1. Rb$_{4}$CuSi$_{2}$O$_{7}$ [P$\bar{1}$, #2], neutral interstitial Rb, calculated in a cell of 28 atoms: HSE06 (remark: doubtful) calculated largest gap near E$_{F}$ 2.556 eV
2. Y2ScInN4 [Pmm2]: HSE06 calculated largest gap near E$_{F}$ 1.613 eV, calculated energy gap between occupied and unoccupied states 1.613 eV
3. SiO2 [P1]: HSE06 calculated largest gap near E$_{F}$ 7.552 eV, calculated energy gap between occupied and unoccupied states 7.552 eV [expt.: SiO2 (amorphous, fused silica): band gap 8.7 eV]
4. KAlS$_{2}$ [C2, #5], Zn incorporated on the Al sublattice (site 2 of 2), sublattice concentration 1/8: DD-RSH-CAM calculated largest gap near E$_{F}$ 3.567 eV, net magnetic moment of the simulation cell (spin only) 1 μ_B, largest on-site spin moment 0.284 μ_B
5. SrInGeH [P3m1, #156], Bi incorporated on the Ge sublattice, sublattice concentration 1/9: LDA calculated largest gap near E$_{F}$ 0.388 eV, calculated energy gap between occupied and unoccupied states 0.000 eV
6. rhombohedral lanthanum aluminate [R$\bar{3}$c, #167], Ti incorporated on the La sublattice, sublattice concentration 1/8: r2SCAN+D3(BJ) (remark: doubtful: the run may have ended in a false, metastable or unconverged electronic or spin state) calculated largest gap near E$_{F}$ 2.541 eV, calculated energy gap between occupied and unoccupied states 0.000 eV [expt.: undoped LaAlO3 (perovskite, R-3c): band gap 5.6 eV]
7. iron disilicide [Cmce, #64], Nb incorporated on the Fe sublattice (site 2 of 2), sublattice concentration 1/16: r2SCANh calculated largest gap near E$_{F}$ 1.034 eV, calculated energy gap between occupied and unoccupied states 1.034 eV, net magnetic moment of the simulation cell (spin only) 1 μ_B, largest on-site spin moment 1.308 μ_B [expt.: undoped FeSi2 (β, Cmce): band gap 0.85 eV (direct, approximate)]
8. KTl$_{2}$TaSe$_{4}$ [I$\bar{4}$2m, #121]: PBEsol calculated largest gap near E$_{F}$ 2.007 eV, calculated energy gap between occupied and unoccupied states 2.007 eV
9. Sn2Sb2Se5 [P-3m1], Ge substituting for Sb, 1 in 8: HSE06 calculated largest gap near E$_{F}$ 0.355 eV, calculated energy gap between occupied and unoccupied states 0.000 eV
10. Al$_{5}$As$_{4}$Sb [Cm, #8], neutral Sb-site vacancy, calculated in a cell of 50 atoms: HSE12 calculated largest gap near E$_{F}$ 0.840 eV, calculated energy gap between occupied and unoccupied states 0.840 eV, net magnetic moment of the simulation cell (spin only) 1 μ_B, largest on-site spin moment 0.071 μ_B
11. eulytite-type bismuth germanate, Mg incorporated on the Ge sublattice, sublattice concentration 1/6: HSE06 calculated largest gap near E$_{F}$ 3.942 eV, calculated energy gap between occupied and unoccupied states 0.510 eV, net magnetic moment of the simulation cell (spin only) 2 μ_B, largest on-site spin moment 0.160 μ_B [expt.: undoped Bi4Ge3O12 (eulytite, I-43d): band gap 4.1 eV (298 K, approximate)]
12. Sr2SnI6 [R-3m]: DD-r2SCANH calculated largest gap near E$_{F}$ 3.275 eV, calculated energy gap between occupied and unoccupied states 3.275 eV
13. nickel perrhenate [P$\bar{3}$m1, #164], Tc incorporated on the Re sublattice, sublattice concentration 1/6: DD-RSH-CAM calculated largest gap near E$_{F}$ 6.157 eV, calculated energy gap between occupied and unoccupied states 6.157 eV, net magnetic moment of the simulation cell (spin only) 6 μ_B, largest on-site spin moment 1.856 μ_B
14. BiTeO$_{3}$I [P2$_{1}$/c, #14], neutral antisite Te on the I sublattice, calculated in a cell of 24 atoms: r2SCAN+D3(BJ) calculated largest gap near E$_{F}$ 1.489 eV, calculated energy gap between occupied and unoccupied states 0.768 eV
15. barium carbide [C2/c, #15]: r2SCAN calculated largest gap near E$_{F}$ 2.322 eV, calculated energy gap between occupied and unoccupied states 2.322 eV
16. bismuth oxide [Pbcn, #60], neutral interstitial He, calculated in a cell of 40 atoms: HSE06 calculated largest gap near E$_{F}$ 3.069 eV, calculated energy gap between occupied and unoccupied states 3.069 eV [expt.: undoped Bi2O3 (α): band gap 2.85 eV (indirect)]
17. vanadium monoselenide [Cmcm, #63], Mo incorporated on the vanadium sublattice, sublattice concentration 1/16: r2SCAN calculated largest gap near E$_{F}$ 0.336 eV, calculated energy gap between occupied and unoccupied states 0.288 eV
18. orthorhombic CuGeO3 [Pmma], Ni substituting for Cu, 1 in 6: r2SCAN0 (remark: not the ground state) calculated largest gap near E$_{F}$ 4.362 eV, calculated energy gap between occupied and unoccupied states 4.362 eV, net magnetic moment of the simulation cell (spin only) 7 μ_B, largest on-site spin moment 1.780 μ_B [expt.: undoped CuGeO3 (Pmma): optical gap 3.5 eV (roughly, at an unstated temperature, from the absorption edge)]
19. YCu2BiO2Se2 [P4mm], Zr substituting for Y, 1 in 4: HSE06 (remark: doubtful: the moment doesn't fit the electron count, so bands are partly filled on this k-mesh) calculated largest gap near E$_{F}$ 1.357 eV, calculated energy gap between occupied and unoccupied states 0.000 eV, net magnetic moment of the simulation cell (spin only) 0.750 μ_B, largest on-site spin moment 0.412 μ_B
20. Zr$_{2}$SeTe$_{3}$, Sb incorporated on the Zr sublattice (next to 6 Te) in a sheet, sublattice concentration 1/12: HSE06 calculated largest gap near E$_{F}$ 0.397 eV, calculated energy gap between occupied and unoccupied states 0.000 eV
21. BeHgZnS$_{3}$ [Imm2, #44], P incorporated on the S sublattice (next to 2 Be), sublattice concentration 1/15: PBEsol0 calculated largest gap near E$_{F}$ 1.389 eV, net magnetic moment of the simulation cell (spin only) 1 μ_B, largest on-site spin moment 0.256 μ_B
22. wurtz-stannite Li$_{2}$CdGeO$_{4}$: PBEsol calculated largest gap near E$_{F}$ 2.477 eV, calculated energy gap between occupied and unoccupied states 2.477 eV
23. beryllium hydride [I$\bar{4}$2d, #122]: Hartree-Fock calculated largest gap near E$_{F}$ 13.04 eV, calculated energy gap between occupied and unoccupied states 13.04 eV
24. Cd2Hg2STe3 [P1]: HSE06 calculated largest gap near E$_{F}$ 0.329 eV, calculated energy gap between occupied and unoccupied states 0.329 eV